First-principles data

## cadmium manganese oxide (CdMnO3) [I4/mcm]
RPBE results
magnetic moment: 0.0 μB/atom

## zinc-blende ZnS, uniaxially strained by +1% along [111]
WC results
volume: 19 Å³/atom
measured: unstrained ZnS (F-43m): volume = 19.84 Å³/atom (diffraction)